1. TiHfCN (space group P4/mmm, tetragonal), ε_biax = +2% in the (001) plane: PBEsol a 3.169 Å, unit-cell edge length c 4.420 Å, mass density 9.442 g/cm^3, average nearest-neighbor distance ⟨d_NN⟩ 2.210 Å, shortest center-to-vertex distance in the C coordination polyhedron 2.210 Å, d_max from C to its first coordination shell 2.241 Å
2. LaIrIn5 (space group P4/mmm, tetragonal), ε_biax = +0.8% in the (001) plane: PBEsol a 4.717 Å, unit-cell edge length c 7.483 Å, mass density 9.027 g/cm^3, average nearest-neighbor distance ⟨d_NN⟩ 2.918 Å, shortest center-to-vertex distance in the La coordination polyhedron 3.285 Å, d_max from La to its first coordination shell 3.336 Å [lab value: unstrained LaIrIn5 (P4/mmm): a = 4.69 Å (single crystal, single-crystal X-ray diffraction)]
3. ZnHgSSe (space group R3m, rhombohedral): PBEsol a 4.069 Å, unit-cell edge length c 19.96 Å, mass density 6.560 g/cm^3, average nearest-neighbor distance ⟨d_NN⟩ 2.404 Å, shortest center-to-vertex distance in the Hg coordination polyhedron 2.536 Å, d_max from Hg to its first coordination shell 2.632 Å
4. MgZn2O3 (space group Cm), +2.4% uniaxial strain along [100]: PBE a 12.22 Å, unit cell dimension b 3.277 Å, unit-cell edge length c 7.691 Å, mass density 4.527 g/cm^3, average nearest-neighbor distance ⟨d_NN⟩ 1.997 Å, shortest center-to-vertex distance in the Mg coordination polyhedron 1.980 Å
5. Cs2Pb2Br3I3 (space group Pmmm, orthorhombic), under 1 GPa pressure: PBEsol a 5.761 Å, unit cell dimension b 5.985 Å, unit-cell edge length c 12.36 Å, mass density 5.067 g/cm^3, average nearest-neighbor distance ⟨d_NN⟩ 3.194 Å, shortest center-to-vertex distance in the Cs coordination polyhedron 4.138 Å
6. YGa3 (space group Pm-3m), at 10 GPa: PBEsol a 4.066 Å, mass density 7.364 g/cm^3, average nearest-neighbor distance ⟨d_NN⟩ 2.875 Å
7. CuCrV3O10 (space group C2/m, monoclinic): PBE+U a 20.54 Å, unit cell dimension b 3.629 Å, unit-cell edge length c 10.04 Å, ∠(a, c) of the conventional cell 95.40 deg
8. CsVO3 (space group Pbcm): PBE+U a 5.676 Å, unit cell dimension b 12.54 Å, unit-cell edge length c 5.879 Å [lab value: a = 5.393, b = 12.249, c = 5.786 Å (diffraction, on the paper's own axes)]
9. WTi2ReS8 (space group P-6m2, hexagonal), ε_biax = +1.6% in the (0001) plane: PBE+D3(BJ) a 3.284 Å, unit-cell edge length c 23.32 Å, mass density 5.505 g/cm^3, average nearest-neighbor distance ⟨d_NN⟩ 2.418 Å, shortest center-to-vertex distance in the Ti coordination polyhedron 2.415 Å, d_max from Ti to its first coordination shell 2.432 Å
10. GaN (space group P63/mmc, hexagonal), under 3 GPa pressure: rVV10 a 3.213 Å, unit-cell edge length c 6.559 Å, mass density 4.742 g/cm^3, average nearest-neighbor distance ⟨d_NN⟩ 1.855 Å, shortest center-to-vertex distance in the N coordination polyhedron 1.855 Å, d_max from N to its first coordination shell 1.855 Å [lab value: GaN (wurtzite, P63mc) at ambient pressure: density 6.15 g/cm³]
11. IrMoO5 (space group Amm2), +0.8% biaxial strain in the (001) plane: PBEsol a 3.785 Å, unit cell dimension b 3.936 Å, unit-cell edge length c 12.30 Å, mass density 6.674 g/cm^3, average nearest-neighbor distance ⟨d_NN⟩ 1.892 Å, shortest center-to-vertex distance in the Ir coordination polyhedron 1.892 Å
12. ordered Sb2S1.5Se1.5 (space group P21/m, monoclinic), ε_biax = +1% in the (001) plane: r²SCAN+D3(BJ) a 11.47 Å, unit cell dimension b 3.949 Å, unit-cell edge length c 11.64 Å, mass density 5.166 g/cm^3, average nearest-neighbor distance ⟨d_NN⟩ 2.562 Å, shortest center-to-vertex distance in the Sb coordination polyhedron 2.462 Å
13. SnPtS4, two-dimensional crystal: PBEsol a 3.593 Å, unit cell dimension b 6.206 Å, average nearest-neighbor distance ⟨d_NN⟩ 2.411 Å, thickness t measured between outermost atomic centres 2.797 Å
14. NbSe2, two-dimensional crystal: PBE a 3.484 Å, average nearest-neighbor distance ⟨d_NN⟩ 2.615 Å, thickness t measured between outermost atomic centres 3.342 Å
15. InAl5 (space group P2/m), -1.2% uniaxial strain along [001]: PBE a 5.153 Å, unit cell dimension b 2.981 Å, unit-cell edge length c 7.117 Å, mass density 3.793 g/cm^3, average nearest-neighbor distance ⟨d_NN⟩ 2.851 Å, shortest center-to-vertex distance in the In coordination polyhedron 2.977 Å
16. Se (space group C2/m, monoclinic), under 4.5 GPa pressure: r2SCAN a 6.658 Å, unit cell dimension b 3.725 Å, unit-cell edge length c 5.179 Å, mass density 6.128 g/cm^3, average nearest-neighbor distance ⟨d_NN⟩ 2.626 Å, shortest center-to-vertex distance in the Se coordination polyhedron 2.606 Å [lab value: Se (granular) at ambient pressure: density 4.8 g/cm³]
17. Cd3HgZnTe5 (space group Cm): PBEsol a 23.54 Å, unit cell dimension b 4.526 Å, unit-cell edge length c 6.413 Å, mass density 6.270 g/cm^3, average nearest-neighbor distance ⟨d_NN⟩ 2.738 Å, ∠(a, c) of the conventional cell 105.8 deg
18. NiTiO3 (space group R3c, rhombohedral), ε_biax = +2% in the (0001) plane: r2SCAN a 5.105 Å, unit-cell edge length c 13.59 Å, mass density 5.023 g/cm^3, average nearest-neighbor distance ⟨d_NN⟩ 1.909 Å, shortest center-to-vertex distance in the O coordination polyhedron 1.872 Å, d_max from O to its first coordination shell 2.141 Å [lab value: NiTiO3 (R3c): a = 5.039, c = 13.84 Å (film, high-resolution X-ray diffraction); unstrained NiTiO3 (hexagonal, R-3): density 5 g/cm³ (298 K)]
19. Dy3Mn2Co9B4 (space group P6/mmm, hexagonal): PBE a 5.078 Å, unit-cell edge length c 9.666 Å
20. akimotoite (MgSiO3): PBEsol a 4.748 Å, unit-cell edge length c 13.58 Å, mass density 3.773 g/cm^3, average nearest-neighbor distance ⟨d_NN⟩ 1.818 Å, shortest center-to-vertex distance in the Mg coordination polyhedron 1.996 Å, d_max from Mg to its first coordination shell 2.174 Å [lab value: a = 4.728, c = 13.558 Å (single crystal, single-crystal X-ray diffraction), density 3.8 g/cm³ (ilmenite, 298 K)]
21. BaVSe3 (space group P63/mmc, hexagonal), moments aligned ferromagnetically: LDA a 6.819 Å, unit-cell edge length c 5.727 Å, mass density 6.124 g/cm^3, average nearest-neighbor distance ⟨d_NN⟩ 2.655 Å [lab value: BaVSe3 (P63/mmc): a = 6.999, c = 5.862 Å (295 K)]
22. α-quartz SiO2 (space group P3221, trigonal): PBE a 5.029 Å, unit-cell edge length c 5.518 Å, mass density 2.476 g/cm^3, average nearest-neighbor distance ⟨d_NN⟩ 1.625 Å [lab value: a = 4.9, c = 5.4 Å (quartz, single crystal), density 2.66 g/cm³ (quartz, amethyst variety)]
23. Gd2O2Te (space group I4/mmm, tetragonal): PBE a 3.980 Å, unit-cell edge length c 12.68 Å, mass density 7.841 g/cm^3, average nearest-neighbor distance ⟨d_NN⟩ 2.525 Å [lab value: a = 3.962, c = 12.532 Å (diffraction)]
24. ordered InCl0.5I0.5 (space group Amm2, orthorhombic), uniaxial strain ε = -1.5% along [010]: rev-vdW-DF2 a 4.733 Å, unit cell dimension b 4.608 Å, unit-cell edge length c 12.33 Å, mass density 4.840 g/cm^3, average nearest-neighbor distance ⟨d_NN⟩ 3.023 Å, shortest center-to-vertex distance in the I coordination polyhedron 3.192 Å
25. ReMoO6 (space group Pmm2): PBEsol a 3.767 Å, unit cell dimension b 7.547 Å, unit-cell edge length c 3.802 Å, mass density 5.810 g/cm^3, average nearest-neighbor distance ⟨d_NN⟩ 1.847 Å, shortest center-to-vertex distance in the Mo coordination polyhedron 1.768 Å
26. MgSnZnO3 (space group Cm, monoclinic), under 8 GPa pressure: PBEsol a 11.29 Å, unit cell dimension b 3.168 Å, unit-cell edge length c 4.754 Å, mass density 5.496 g/cm^3, average nearest-neighbor distance ⟨d_NN⟩ 1.987 Å, average distance from the Sn site to its 4 nearest neighbors 2.274 Å
27. α′-Ag3In (space group Pm-3m): PBEsol a 4.140 Å, mass density 10.26 g/cm^3, average nearest-neighbor distance ⟨d_NN⟩ 2.927 Å [lab value: a = 4.144 Å (diffraction)]
28. CoZnO2 (space group Cm), -2.25% biaxial strain in the (001) plane: PBEsol a 5.346 Å, unit cell dimension b 3.111 Å, unit-cell edge length c 5.647 Å, mass density 5.818 g/cm^3, average nearest-neighbor distance ⟨d_NN⟩ 1.914 Å, shortest center-to-vertex distance in the O coordination polyhedron 1.890 Å
29. ordered Sn0.5Si0.5 (space group Pmma, orthorhombic), ε_biax = -3% in the (010) plane: PBEsol a 4.121 Å, unit cell dimension b 4.305 Å, unit-cell edge length c 11.69 Å, mass density 4.703 g/cm^3, average nearest-neighbor distance ⟨d_NN⟩ 2.529 Å, shortest center-to-vertex distance in the Si coordination polyhedron 2.395 Å
30. Li6CSe (space group P-6m2, hexagonal), under 6 GPa pressure: r2SCAN a 3.919 Å, unit-cell edge length c 7.001 Å, mass density 2.365 g/cm^3, average nearest-neighbor distance ⟨d_NN⟩ 2.106 Å, shortest center-to-vertex distance in the C coordination polyhedron 2.017 Å, d_max from C to its first coordination shell 2.017 Å
31. hexagonal CrSi2, ε_biax = -1.5% in the (0001) plane: PBE a 4.347 Å, unit-cell edge length c 6.423 Å, mass density 5.126 g/cm^3, average nearest-neighbor distance ⟨d_NN⟩ 2.481 Å, shortest center-to-vertex distance in the Cr coordination polyhedron 2.483 Å, d_max from Cr to its first coordination shell 2.514 Å [lab value: unstrained CrSi2 (P6222): a = 4.431, c = 6.364 Å (single crystal, XRD), density 4.95 g/cm³ (300 K, bulk sample)]
32. InAl4P2As3 (space group R3m), -1% uniaxial strain along [0001]: PBEsol a 4.018 Å, unit-cell edge length c 48.79 Å, mass density 3.721 g/cm^3, average nearest-neighbor distance ⟨d_NN⟩ 2.427 Å, shortest center-to-vertex distance in the P coordination polyhedron 2.362 Å, d_max from P to its first coordination shell 2.531 Å